DFT results

Within PBEsol+U, Cs2VMnF6 (Fm-3m) is found to have a νH of 0.287, a polycrystalline longitudinal sound velocity of 4.723 km s⁻¹, an aggregate shear-wave velocity VS of 2.580 km s⁻¹ and a ΘD (elastic) of 341.3 K.

Within DFT (PBEsol), Ag2SiSe3 (Cmc2_1) is found to have a lowest optical-branch frequency at the BZ center (negative for an imaginary mode) of 23.63 1/cm.

Within DFT (PBEsol), InGaB2Sb4 (Amm2) is found to have a lowest optical-branch frequency at the BZ center (negative for an imaginary mode) of 16.73 1/cm.

Within DFT (PBEsol), LaAgOSe (P4/nmm) (-1% uniaxial strain along [001]) is found to have a volume per atom of 19.1 Å^3/atom.

Within DFT (r2SCAN), Y2PdAg (Fm-3m) is found to have a volume per atom of 22.6 Å^3/atom.

Within DFT (r2SCAN), HfZrN2 (R-3m) is found to have a resistivity ρ at 300 K of 18.8 uOhm cm.

FeRh3Al2 (P4/mmm) (uniaxial strain ε = -1.5% along [100]) was studied in optPBE-vdW, where its near-Fermi-level density of states (DOS, window half-width ≈ 0.2 eV) equals 0.532 states/eV per atom, its spin polarization near the Fermi level equals -65.33 %, its highest spin moment of any atom equals 3.118 μB, its E_strain equals 1.930 meV per atom and its longitudinal stress in uniaxial tension (+) or compression (−) equals -3.030 GPa.

Zn2Al2Se3Te2 (P-3m1) was studied in LDA+U, where its lowest optical-branch frequency at the BZ center (negative for an imaginary mode) equals -89.99 1/cm.

Within rVV10, In2PbCl2Br2 (C2/m) is found to have a formation energy of -1.09 eV atom⁻¹.

Within DFT (PBEsol), CaO2 (Pna2_1) (-3% biaxial strain in (001), no Poisson relaxation) (remark: without LO-TO splitting) is found to have a top zone-centre optical mode of 906 1/cm.

SrZn3Ga (I4mm) was studied in PET-OMat-S (machine-learned potential) (remark: without LO-TO splitting), where its top zone-centre optical mode equals 170 1/cm.

K4SiGeAs4 (I222) was studied in hybrid DFT (HSE06), where its mass per unit volume equals 3.026 g/cm³, its average nearest-neighbor distance ⟨dNN⟩ equals 2.806 Å, its unit-cell edge length a equals 6.490 Å, its unit-cell parameter b equals 7.045 Å, its length of lattice vector c equals 13.36 Å and its avg. distance from Si to its 4 NNs equals 2.385 Å.

KCaBiI6 (P312) was studied in DFT (PBEsol), where its ΘD (elastic) equals 85.88 K.

Within PBE0, La3NOS2 (C2/m) ([100]–[010] shear strain: +1.5%) is found to have a computed bandgap of 3.65 eV.

Within DFT (PBEsol), Sr2CAs2BrI (Cm) (remark: doubtful) is found to have a static dielectric constant ε0 of 12.4.

CoB (Pnma) (-0.8% (001) biaxial strain) was studied in DFT (r2SCAN), where its volume per atom equals 7.5 Å^3/atom. As measured, unstrained CoB (Pnma) has a volume of 7.86 Å³/atom (diffraction).

Within hybrid DFT (HSE06), Hg3Zn3Se2S2Te2 (Cm) (remark: doubtful: it includes the strain energy of another functional's geometry) is found to have an enthalpy of mixing ΔH_mix from the Cm end members Hg3Zn3Se4Te2 and Hg3Zn3S4Te2 of -6.225 meV per atom.

Within hybrid DFT (HSE06), Ru6ZnSi (P4/mmm) (on the lattice of Fe6ZnSi) is found to have a near-Fermi-level density of states (DOS, window half-width ≈ 0.2 eV) of 0.569 states/eV per atom.

Mg2CdZnO4 (P-4m2) was studied in DFT (PBEsol), where its Hill-averaged shear modulus GH equals 33.76 GPa, its aggregate Young's modulus Y (VRH) equals 92.69 GPa, its elastic modulus C11 equals 187.8 GPa, its elastic modulus C12 equals 68.54 GPa and its elastic modulus C13 equals 111.0 GPa.

Ta2Cu2Si2AsP (P4mm) was studied in hybrid DFT (HSE06), where its formation energy equals -0.39 eV atom⁻¹.

Within PET-MAD-S 1.6 (machine-learned potential), AlGa2B6 (R-3m) is found to have a formation energy of 0.26 eV atom⁻¹.

Ca2LaLu (P4mm) was studied in DFT (r2SCAN) (remark: doubtful), where its resistivity ρ at 300 K equals 117.2 uOhm cm.

VPd2Zn (P4/mmm) (on the lattice of VNi2Zn) was studied in hybrid DFT (HSE06), where its near-Fermi-level density of states (DOS, window half-width ≈ 0.2 eV) equals 0.321 states/eV per atom and its mean Fermi speed equals 6.664 10⁵ m/s.

FeSb2 (I4/mcm) was studied in TM, where its volume per atom equals 19.1 Å^3/atom. Experiment gives FeSb2 (Pnnm) a volume of 20.32 Å³/atom (diffraction).

Within DFT (r2SCAN), Nb2RuMo2 (I4/mmm) is found to have a phonon resistivity ρph perpendicular to c at T = 300 K of 25.54 uOhm cm, a 300 K lattice-scattering resistivity along c of 39.04 uOhm cm, an electron-phonon mass enhancement parameter λ of 0.655 and an electron MFP at 300 K of 4.459 nm.

Within PET-OMAD-S (machine-learned potential), In2BiSb (P-4m2) is found to have a volume per atom of 36.2 Å^3/atom.

MgYAu2Cd2 (P-3m1) (+1% (0001) biaxial strain) was studied in LDA+SOC, where its computed bandgap equals 0.00 eV.

Within SCAN0, InAl3As2Sb2 (Cm) is found to have a computed bandgap of 2.06 eV.

Within DFT (r2SCAN), TaNbRu4Pt2 (I4/mmm) is found to have a volume per atom of 14.8 Å^3/atom.

Within WC, MgYAg2 (Fm-3m) is found to have a computed bandgap of 0.00 eV.

Ge3Bi2Se2Te4 (R3m) was studied in LDA+SOC, where its near-Fermi-level density of states (DOS, window half-width ≈ 0.4 eV) equals 0.240 states/eV per atom.

Sc2Co3Ga (R-3m) (uniaxial strain ε = +1% along [1-100]) was studied in DFT (PBEsol) (remark: without LO-TO splitting), where its top zone-centre optical mode equals 351 1/cm.